Within r2SCAN+rVV10, Na3La2Sb3 [R-3m] is found to have an atomic volume of 29.6 Å³/atom. Within r2SCAN, LiLuGeO$_4$ [#13] is found to have an atomic volume of 10.2 Å³/atom. Experiment gives SiCl2 (C2/c) a volume of 30.35 Å³/atom (293 K, diffraction). SiCl$_2$ [#148] was studied in r2SCAN+D4, where its atomic volume equals 28.9 Å³/atom. Within r2SCAN+rVV10, ordered Rb₀.₅Na₀.₅SbO₃ [C2/m, #12] is found to have an atomic volume of 16.9 Å³/atom. Within r2SCAN, NaRhGeO$_4$ [#11] is found to have an atomic volume of 12.1 Å³/atom. Within r2SCAN, Li$_2$MgBi [#216] is found to have an atomic volume of 22.3 Å³/atom. Cs$_2$SrHgF$_6$ [#225] was studied in r2SCAN, where its atomic volume equals 20.4 Å³/atom. Within r2SCAN, K2Au4S3 [Pmmn] is found to have an atomic volume of 24.2 Å³/atom. RhAs2 [P21/c] was studied in PBE, where its atomic volume equals 17.8 Å³/atom. Experiment gives RbNdO2 (R-3m) a volume of 18.70 Å³/atom (diffraction). Within r2SCAN, RbNdO$_2$ [#166] is found to have an atomic volume of 18.9 Å³/atom. K$_3$Ag$_4$O$_8$ [#65] was studied in r2SCAN, where its atomic volume equals 16.9 Å³/atom. Within r2SCAN, YMgSi [#189] is found to have an atomic volume of 21.6 Å³/atom. Within r2SCAN, KSnI3 [Cmcm] is found to have an atomic volume of 41.7 Å³/atom. Within r2SCAN, Gd$_4$ScN$_5$ [#166] is found to have an atomic volume of 14.6 Å³/atom. Ta$_2$WB$_5$ [#38] was studied in PBE, where its atomic volume equals 9.8 Å³/atom. Within r2SCAN, Sr2BeN2 [I4/mmm] is found to have an atomic volume of 17.2 Å³/atom. Within r2SCAN, AgIn [Pnma] is found to have an atomic volume of 21.1 Å³/atom. Experiment gives Sr2VO4 (I4/mmm) a volume of 13.22 Å³/atom (diffraction). Within PBE, K2NiF4-type Sr$_2$VO$_4$ is found to have an atomic volume of 13.3 Å³/atom. Measurements on AgCl (Fm-3m) find a volume of 21.33 Å³/atom (diffraction). rock-salt AgCl [#225] was studied in r2SCAN+rVV10, where its atomic volume equals 20.8 Å³/atom. Measurements on KNaFeSi4O10 (P-1) find a volume of 13.89 Å³/atom (diffraction). fenaksite (KNaFeSi$_4$O$_{10}$) was studied in r2SCAN+U, where its atomic volume equals 13.8 Å³/atom. Within r2SCAN, Ag$_7$ZrF$_{15}$ [#8] is found to have an atomic volume of 14.2 Å³/atom. CdZnNI [#62] was studied in r2SCAN, where its atomic volume equals 22.6 Å³/atom. Sc$_2$Se$_3$ [#70] was studied in r2SCAN, where its atomic volume equals 24.2 Å³/atom. RhGaAl [C2221] was studied in r2SCAN, where its atomic volume equals 15.7 Å³/atom.